How well do first-principles methods describe C4H6N4O4 (R-3)?

Volume: calculated: rVV10 9.127 Å³/atom; r2SCAN+D3(BJ) 8.956 Å³/atom; HSE06+D3(BJ) 9.302 Å³/atom; PBEsol+D3 8.423 Å³/atom; r2SCAN+D4 8.991 Å³/atom; SCAN+rVV10 8.64 Å³/atom | lab: 9.41 Å³/atom (293 K, diffraction)
Lattice constant a: calculated: r2SCAN+D3(BJ) 23.03 Å | lab: 23.093 Å (293 K, diffraction)